DFT results

Formula; Symmetry; Case; Method; Remark; Result; lab value
tetragonal MgCr5S8; I-4m2; -; DFT (r2SCAN); -; heat of formation -1.11 eV per atom; -
TeS2; C2; -; r2SCAN+rVV10 and r2SCAN; signs depend on the cell's orientation; "e14 component of the piezoelectric stress tensor 0.04 C/m²; e16 component of the piezoelectric stress tensor 0.15 C/m²; e21 component of the piezoelectric stress tensor 0.09 C/m²; e22 component of the piezoelectric stress tensor -1.46 C/m²; e23 component of the piezoelectric stress tensor -0.45 C/m²; e25 component of the piezoelectric stress tensor 0.18 C/m²"; -
orthorhombic Ir2Si; Pnma; -; DFT (r2SCAN); -; "average linear CTE at 100 K 4.4 ×10⁻⁶ K⁻¹; average linear CTE at 200 K 6.4 ×10⁻⁶ K⁻¹; average linear CTE at 300 K 7.0 ×10⁻⁶ K⁻¹; average linear CTE at 400 K 7.3 ×10⁻⁶ K⁻¹; average linear CTE at 500 K 7.4 ×10⁻⁶ K⁻¹; average linear CTE at 700 K 7.6 ×10⁻⁶ K⁻¹"; linear thermal expansion coefficient 9.37 10⁻⁶/K (powder, 298 to 1373 K, high-temperature X-ray diffraction)
hexagonal YbMgGa4; P-6m2; valence-band holes; r2SCAN + spin-orbit coupling; The undoped crystal's own electrons and holes change the coefficient by 10 μV/K or more up to 10²¹ per cm³ at 300 K, up to 10²¹ at 600 K and up to 10²¹ at 900 K, and the second set's often at heavier doping and lower temperature too. Those values, of which some even have their sign reversed, hang on the overlap, and on giving electrons and holes the same relaxation time. r2SCAN can close a real gap. HSE06 gives these bands no gap; "Seebeck coefficient at 600 K and a carrier concentration of 1e+18 cm⁻³ -54 μV/K; Seebeck coefficient at 600 K and a carrier concentration of 1e+19 cm⁻³ -54 μV/K; Seebeck coefficient at 600 K and a carrier concentration of 1e+20 cm⁻³ -55 μV/K; Seebeck coefficient at 600 K and a carrier concentration of 1e+21 cm⁻³ -60 μV/K"; -